HgMg3S2Te2 (P3m1)
functional: WC
volume per atom: 28.2 Å³ per atom

Y$_{2}$SbO$_{2}$ (No. 139)
functional: PBEsol
C33: 125.0 GPa
C44: 24.82 GPa
Poisson's ratio (Hill): 0.291
polycrystalline longitudinal sound velocity: 4.766 km/s
transverse elastic wave velocity in the polycrystal: 2.589 km/s
elastic-constant Debye temperature T$_{D}$: 322.0 K

Ta-Nb-Ni-Pd compound Ta$_{4}$Nb$_{4}$NiPd$_{3}$ (No. 107)
functional: rMS-RPBEl
volume per atom: 16.5 Å³ per atom

Al₃Cu₃NbTa (P4mm), (001) in-plane biaxial strain of +3%, no out-of-plane cell relaxation
functional: HSE06
lowest Γ-point phonon frequency excluding acoustic modes (imaginary reported as negative): 102.0 cm^-1

Ba$_{3}$As$_{2}$P$_{4}$N$_{8}$O$_{6}$ (No. 2)
functional: MACE-MPA-0 (machine-learned potential)
volume per atom: 14.0 Å³ per atom

Zn$_{6}$SeTe$_{5}$ (No. 146)
functional: PBEsol+D3(BJ)
theoretical E$_{g}$: 0.96 eV

strontium lanthanum selenide SrLa$_{2}$Se$_{4}$ (No. 227)
functional: r2SCAN
cell length a: 12.65 Å
density: 4.468 g/cm³
avg. NN distance r$_{NN}$: 3.004 Å

wurtzite BeO, -0.75% uniaxial strain along [0001]
functional: rSCAN
theoretical minimum direct band gap: 8.434 eV
experimental value: unstrained BeO (wurtzite, P63mc): band gap = 10.6 eV